Calculated properties

Q: What does MACE-MPA-0 (machine-learned potential) give for HfCuSiP (P4/nmm)?
A: The C44 is 89.81 GPa, the ν_VRH is 0.250, the vL (polycrystal) is 5.877 km/s, the polycrystalline transverse sound velocity is 3.395 km/s and the Debye temperature from elastic constants is 453.2 K.

As measured, unstrained V3Se4 (C2/m) has a volume of 18.24 Å³/atom (diffraction).
Task: estimate the PBEsol result for V3Se4 (P-1) (under uniaxial strain of +0.75% in the [100] direction).
Answer: mean atomic volume 17.1 Å³/atom

Task: estimate the r2SCAN result for ordered Zr0.5Ti0.5SnSe (P4mm) (under an applied pressure of 4 GPa).
Answer: volumetric change -3.702 %

Q: What does PBEsol give for wolframite-type scandium tantalate (P2/c)?
A: The mean atomic volume is 11.6 Å³/atom.

Q: What does PBEsol give for Sc3Ni2Ag (P4/mmm) (-2.4% isotropic strain within the (100) plane)?
A: The electronic DOS in a window of about ±0.2 eV centered on the Fermi energy is 0.715 states/eV per atom and the average in-plane normal stress (+ tensile, − compressive) is -3.668 GPa.

Q: What does LDA give for cesium thallium trichloride (Pm-3m)?
A: The mean atomic volume is 31.2 Å³/atom.

Experiment gives SrCO3 (Pnma) a volume of 12.95 Å³/atom (diffraction).
Task: estimate the HSE06 result for strontium carbonate (R32).
Answer: mean atomic volume 14.6 Å³/atom

Task: estimate the PBEsol result for Ti4FeAl5 (P4/mmm).
Answer: calculated band gap 0.00 eV

Task: estimate the r2SCAN result for Ti5NbIr6 (Immm).
Answer: volumetric mass density 13.72 g cm⁻³, ⟨dNN⟩ 2.625 Å, lattice parameter a 4.185 Å, b 7.023 Å, lattice parameter c 12.24 Å and mean distance between the iridium site and the 13 closest atoms 2.819 Å

Task: estimate the PBEsol result for La3Au3Bi2AsH3 (R3).
Answer: electron effective mass m* 1.01 mₑ

Task: estimate the PBEsol result for Pb4Sn3S6Se (Cm).
Answer: lattice parameter a 13.76 Å, b 4.144 Å, lattice parameter c 12.44 Å, volumetric mass density 6.851 g cm⁻³, ⟨dNN⟩ 2.867 Å and lattice angle β of the conventional cell 95.89 °

Q: What does r2SCAN give for Ti3Ni4Ge4 (Immm)?
A: The distance from nickel to the furthest atom in its first coordination sphere is 2.774 Å.

As measured, BiCuOS0.5Se0.5 (alloy, P4/nmm) has a band gap of 0.89 eV (infrared diffuse reflectance).
Q: What does r²SCAN+D4 give for Cu2Bi2O2SSe (P4mm)?
A: The calculated band gap is 0.75 eV.

Task: estimate the HISS result for Zr2NbRh2 (Immm).
Answer: lowest Γ-point phonon frequency excluding acoustic modes (imaginary reported as negative) 96.86 cm⁻¹

Task: estimate the MACE-MPA-0 (machine-learned potential) result for Sm2CrMoO8 (I-4m2) (under uniaxial strain of +1.5% in the [001] direction).
Answer: strain energy 2.180 meV per atom and applied uniaxial stress (σ > 0 for tension) 3.031 GPa

Task: estimate the TASK result for Ti2Cr (I4/mmm) (-3% isotropic strain within the (001) plane).
Answer: electronic DOS in a window of about ±0.2 eV centered on the Fermi energy 1.462 states/eV per atom and mean Fermi velocity ⟨vF⟩ 2.669 10⁵ m/s

In the lab, SrCl2 (Fm-3m) shows a band gap of 7.5 eV.
Q: What does evGW0@r²SCAN give for strontium chloride (P63/mmc)?
A: The calculated Eg^dir is 6.572 eV.

Task: estimate the PBEsol result for Nb3AlN (Cmcm).
Answer: electronic DOS in a window of about ±0.2 eV centered on the Fermi energy 0.580 states/eV per atom, G_Hill 94.64 GPa, isotropic Young's modulus in the Voigt–Reuss–Hill (VRH) scheme 246.5 GPa, ν_VRH 0.302, vL (polycrystal) 6.733 km/s and polycrystalline transverse sound velocity 3.586 km/s

Task: estimate the SevenNet-0 (machine-learned potential) result for K3NaAu2Sb2 (Pm) (remark: without LO-TO splitting).
Answer: highest phonon wavenumber at q = 0 (without LO–TO splitting) 172 cm⁻¹

Q: What does PBEsol+DMFT give for MnSiAl2 (I4/mmm)?
A: The calculated band gap is 0.00 eV.

When WO3 (P21/c) is measured, the refractive index is 2.5 (single crystal, 298 K, mean of principal indices, modified Chaulnes method).
Task: estimate the r2SCAN result for WO3 (P6/mmm).
Answer: 589 nm reflectivity 31.11 %, refractive index at 589 nm 3.377, extinction coefficient at 589 nm 0.671, refractive index at 193 nm 1.472 and extinction coefficient at 193 nm 1.028

Q: What does PBEsol give for ordered In0.6Ga0.4P0.4As0.6 (Imm2) (-3.6% equibiaxial strain in (010), other strain components zero)?
A: The electron effective mass m* is 0.05 mₑ.

Q: What does r2SCAN give for W2Mo2CrC5 (Amm2) (-4.5% biaxial strain in the (001) plane)?
A: The distance from carbon to the furthest atom in its first coordination sphere is 2.175 Å and the εzz (z normal to the (001) plane) is 2.913 %.

Q: What does HSE06 give for Ca2CoNi3P4 (P-4m2)?
A: The calculated band gap is 0.00 eV.

Task: estimate the EAM (force field) result for MgFePd6 (Cmcm).
Answer: G_Hill 41.06 GPa, isotropic Young's modulus in the Voigt–Reuss–Hill (VRH) scheme 113.9 GPa, Γ-point frequency of the computational cell's topmost phonon branch 387.1 cm⁻¹, ΔE relative to the I4mm configuration 24.48 meV per atom, ν_VRH 0.387 and vL (polycrystal) 4.737 km/s

Q: What does r2SCAN give for Ta2NbRu3 (P4/mmm) (under an applied pressure of 10 GPa)?
A: The electronic DOS in a window of about ±0.2 eV centered on the Fermi energy is 0.667 states/eV per atom.

Q: What does r²SCAN+D3(BJ) give for TiSnS2Se2 (Cm)?
A: The lattice parameter a is 13.57 Å, the b is 3.586 Å, the lattice parameter c is 6.413 Å, the volumetric mass density is 4.676 g cm⁻³, the ⟨dNN⟩ is 2.512 Å and the lattice angle β of the conventional cell is 117.8 °.

Q: What does GFN1-xTB (tight binding) give for Mo3S4Se2 (Cm) (-1.5% isotropic strain within the (001) plane) (remark: doubtful: it relaxed to a cell whose proportions differ from the given one's by over 8%)?
A: The electron effective mass m* is 0.94 mₑ.

Q: What does PBEsol give for TaVMn (Imma)?
A: The lattice parameter a is 4.918 Å, the b is 4.924 Å, the lattice parameter c is 6.760 Å, the volumetric mass density is 11.64 g cm⁻³ and the ⟨dNN⟩ is 2.547 Å.

Task: estimate the LDA result for W2FeB2 (P4/mbm).
Answer: mean atomic volume 10.0 Å³/atom

Q: What does LDA give for TiAg3 (Fm-3m)?
A: The 589 nm reflectivity is 45.42 %, the refractive index at 589 nm is 2.956, the extinction coefficient at 589 nm is 2.452, the refractive index at 193 nm is 1.252 and the extinction coefficient at 193 nm is 1.959.

Task: estimate the PBEsol result for Ca3Fe2O6 (R-3c).
Answer: mean atomic volume 11.1 Å³/atom